We ran r2SCAN meta-GGA on trigonal KNaSiF<sub>6</sub> (space group P321) and found that its ρ<sub>calc</sub> is 2.58 g/cm^3 and its E<sub>coh</sub> per atom is 4.68 eV/atom.

We ran r²SCAN+rVV10 on TiMnAuP (space group Amm2) and found that its E<sub>form</sub> is -0.6 eV/atom.

We ran r2SCAN meta-GGA on tetragonal Co<sub>3</sub>IrPt<sub>2</sub> (space group P4/mmm) and found that its magnetic moment is 1.3 μB per atom.

When monoclinic ZnNi<sub>2</sub>ZrO<sub>5</sub> (space group P2<sub>1</sub>/c) is calculated with r²SCAN+U, the V/N is 11 A^3/atom.

We ran DFT (PBEsol) on orthorhombic Be<sub>2</sub>As<sub>2</sub>O<sub>7</sub> (space group Cmmm) and found that its bulk modulus is 172 GPa.

We ran PBEsol+DMFT at 600 K with a fixed double counting, paramagnetic on orthorhombic MnRu<sub>2</sub> (space group Cmcm) (double counting: fixed, bands: pbesol, kelvin: 600) and found that its calculated paramagnetic-phase band gap from dynamical mean-field theory is 0.0 eV, its effective mass enhancement from dynamical mean-field theory is 2.11, its coefficient of the T-linear electronic heat capacity per formula unit in DMFT is 15.9 mJ/(mol K²), its maximum persistent local moment μ<sub>loc</sub> (one Cartesian component, paramagnetic DMFT) is 1.57 μB and its largest equal-time local moment along one axis in DMFT is 2.63 μB.

When orthorhombic MgFeO<sub>2</sub> (space group Fddd) is calculated with PBEsol+DMFT at 600 K, paramagnetic, the largest equal-time local moment along one axis in DMFT is 3.87 μB, the maximum persistent local moment μ<sub>loc</sub> (one Cartesian component, paramagnetic DMFT) is 3.85 μB and the paramagnetic bandgap E<sub>g</sub> calculated with DMFT is 3.3 eV.

We ran r²SCAN+rVV10 on orthorhombic CdBeSe<sub>2</sub> (space group Pna2<sub>1</sub>) and found that its E<sub>form</sub> is -0.8 eV/atom.

When cubic CoFe<sub>3</sub>N<sub>4</sub> (space group P-43m) is calculated with r2SCAN meta-GGA, the magnetic moment is 0.1 μB per atom.

When NiCuAg3 (space group P-3) is calculated with r2SCAN meta-GGA, the V/N is 15 A^3/atom.

When NiBe2 (space group P-3m1) is calculated with DFT (PBEsol), the magnetic moment is 0.0 μB per atom.

We ran r2SCAN meta-GGA on monoclinic NdRuSi<sub>2</sub> (space group P2<sub>1</sub>/m) and found that its V/N is 18 A^3/atom. When NdRuSi2 (P21/m) is measured, the volume is 18.17 Å³/atom (diffraction).

We ran r²SCAN+rVV10 on trigonal AuIn<sub>2</sub>Bi (space group P-3m1) and found that its bulk modulus is 64 GPa.

We ran r2SCAN meta-GGA on monoclinic SbAs (space group P2/m) and found that its ρ<sub>calc</sub> is 5.85 g/cm^3, its decomposition energy (negative if stable) is 16 meV per atom, its E<sub>coh</sub> per atom is 2.69 eV/atom and its DOS at E<sub>F</sub> is 0.11 per eV per atom. When SbAs (hexagonal, R-3m) is measured, the density is 6 g/cm³ (298 K).

When the (211) surface of Ni5SiB2 (space group I4/mcm) (no spin) is calculated with r2SCAN meta-GGA, the surface energy σ is 2.2 J/m2.

We ran r2SCAN meta-GGA on tetragonal SrRu<sub>2</sub>O<sub>4</sub> (space group I4/mmm) and found that its E<sub>form</sub> is -1.6 eV/atom.

When hexagonal MoB<sub>4</sub> (space group P6<sub>3</sub>/mmc) is calculated with r2SCAN meta-GGA, the G-modulus is 223 GPa and the tensile modulus is 533 GPa.

When a (210)-oriented cubic SrPdSi surface (space group P2<sub>1</sub>3) is calculated with r2SCAN meta-GGA, the surface energy σ is 1.1 J/m2.

We ran r²SCAN+U on rhombohedral CuFeO<sub>2</sub> (space group R-3) and found that its bulk modulus is 38 GPa. As measured, CuFeO2 (3-layer polytype, R-3m) has a bulk modulus of 156 GPa (powder, high-pressure XRD to 10 GPa).

When monoclinic Rh<sub>2</sub>SiSe<sub>5</sub> (space group C2/m) is calculated with r²SCAN+rVV10, the V/N is 21 A^3/atom.

We ran r²SCAN+rVV10 on Ni2MnTe6 (space group P-31m) and found that its maximum atomic magnetic moment μ<sub>max</sub> is 3.51 μB, its magnetization is 0.17 T, its abs(P(E<sub>F</sub>)) is 34 % and its energy of the lowest non-ferromagnetic order relative to the ferromagnetic state is 10 meV per magnetic atom.

We ran r2SCAN meta-GGA on Re5Os4B (space group P-6m2) and found that its ρ<sub>calc</sub> is 20.83 g/cm^3, its decomposition energy (negative if stable) is 31 meV per atom, its E<sub>coh</sub> per atom is 7.65 eV/atom and its DOS at E<sub>F</sub> is 0.52 per eV per atom.

When monoclinic PdZrO<sub>3</sub> (space group P2<sub>1</sub>) is calculated with r2SCAN meta-GGA, the calculated direct gap E<sub>g</sub>^dir is 0.17 eV.

When orthorhombic BiRu<sub>2</sub>O<sub>7</sub> (space group I2<sub>1</sub>2<sub>1</sub>2<sub>1</sub>) is calculated with r²SCAN+DMFT at 600 K, the smaller of the magnetic-ion shares of the valence and conduction band edge states in DMFT, taken as 0 when no gap exists or a wide band sets it is 0.00 %.